{"compound": "ReTa", "space_group": "Pm-3m, cubic", "method": "PBEsol, fully quasi-harmonic", "fully quasi-harmonic average linear thermal expansivity at room temperature using the PBEsol functional [ppm/°C]": 4.8}
{"compound": "Cs2Sn2O3", "space_group": "I4/mmm", "method": "r2SCAN+rVV10", "formation energy from the elements [eV atom⁻¹]": -1.61}
{"compound": "Na2Sb(AsF6)F6", "space_group": "P-3", "method": "r2SCAN meta-GGA", "ε∞": 1.86, "min ω_opt(Γ) [cm⁻¹]": 58, "highest optical phonon frequency for q → 0 including the nonanalytic term [cm⁻¹]": 743}
{"compound": "AcGe3", "space_group": "P6_3/mmc, hexagonal", "method": "r2SCAN meta-GGA", "density [g/cm3]": 7.82, "formation energy with respect to competing phases [meV per atom]": 87, "energy of cohesion [eV atom⁻¹]": 4.24, "DOS at the Fermi level [per eV per atom]": 0.41}
{"compound": "TiGe2O6", "space_group": "P-31m", "method": "r2SCAN+rVV10", "formation energy from the elements [eV atom⁻¹]": -2.33}
{"compound": "Tl8Tb", "space_group": "I4/mmm, tetragonal", "method": "r2SCAN meta-GGA", "density [g/cm3]": 11.56, "formation energy with respect to competing phases [meV per atom]": 87, "DOS at the Fermi level [per eV per atom]": 0.44}
{"compound": "W2BaLi2O8", "space_group": "P-3, trigonal", "method": "r2SCAN meta-GGA", "ε(0)": 5.8}
{"compound": "ordered W0.5Mo0.5Te2", "space_group": "P-6m2, hexagonal", "method": "HSE06+D3", "formation energy from the elements [eV atom⁻¹]": -0.23}
{"compound": "Zn2Cu2Ge", "space_group": "P-3m1, trigonal", "method": "r2SCAN meta-GGA", "mean atomic volume [Å³ per atom]": 14.4}
{"compound": "ZnGeClF3", "space_group": "Pmn21", "method": "HSE06 hybrid DFT", "theoretical bandgap energy [eV]": 5.87}
{"compound": "BaGe2As2", "space_group": "P42mc", "method": "r2SCAN meta-GGA", "theoretical bandgap energy [eV]": 0.43}
{"compound": "BaGe3Te4", "space_group": "R-3m", "method": "r2SCAN+rVV10", "mean atomic volume [Å³ per atom]": 30.1}
{"compound": "Cd4MgCa", "space_group": "F-43m, cubic", "method": "GGA-PBEsol", "magnetic moment per atom [μB/atom]": 0.00}
{"compound": "HfGeTe", "space_group": "P4/nmm, tetragonal", "measured": "volume 21.22 Å³/atom (diffraction)", "method": "r2SCAN meta-GGA", "mean atomic volume [Å³ per atom]": 23.7}
{"compound": "MgCuAs", "space_group": "P4/nmm", "method": "r2SCAN meta-GGA", "lowest r2SCAN phonon frequency among zone-center optical and cell-doubling modes [cm⁻¹]": 48}
{"compound": "Al3MgCa2", "space_group": "P6_3/mmc, hexagonal", "method": "r2SCAN, from the optical spectrum", "plasma frequency of the conduction electrons [eV]": 4.77}
{"compound": "MoLi4O5", "space_group": "P-1, triclinic", "method": "HSE06 hybrid DFT", "theoretical smallest direct band-gap energy Eg,dir [eV]": 4.40, "density [g/cm3]": 3.84, "formation energy with respect to competing phases [meV per atom]": 27}
{"compound": "HgC4F6", "space_group": "P-1, triclinic", "method": "r2SCAN+D4", "magnetic moment per atom [μB/atom]": 0.00}
{"compound": "BaHfS3", "space_group": "I4/mcm", "method": "r2SCAN+rVV10", "min ω_opt(Γ) [cm⁻¹]": 42, "highest optical phonon frequency for q → 0 including the nonanalytic term [cm⁻¹]": 447, "mean polar phonon frequency [cm⁻¹]": 79}
{"compound": "RhLi2P2", "space_group": "P4/mbm, tetragonal", "method": "r2SCAN meta-GGA", "theoretical bandgap energy [eV]": 0.00}
{"compound": "Hf4Zr4N", "space_group": "P3m1", "method": "r2SCAN meta-GGA", "density [g/cm3]": 9.70, "formation energy with respect to competing phases [meV per atom]": 22, "energy of cohesion [eV atom⁻¹]": 6.35, "DOS at the Fermi level [per eV per atom]": 0.58}
{"compound": "Sr2Fe2F10·H2O", "space_group": "Cmce, orthorhombic", "method": "r2SCAN+U", "formation energy from the elements [eV atom⁻¹]": -2.96}
{"compound": "AlZnLi2", "space_group": "F-43m, cubic", "method": "r2SCAN+rVV10", "middle principal plasma frequency normalised by the highest": 1}
{"compound": "NbSeCl", "space_group": "P-3m1, trigonal", "method": "HSE06 hybrid DFT", "theoretical bandgap energy [eV]": 1.22}